Computed values

formula  space group  experimental value  method  atomic volume [Å³ per atom]
K2SO4  I4/mmm  K2SO4 (Pnma): volume = 15.36 Å³/atom (200 K, diffraction)  HSE  12.5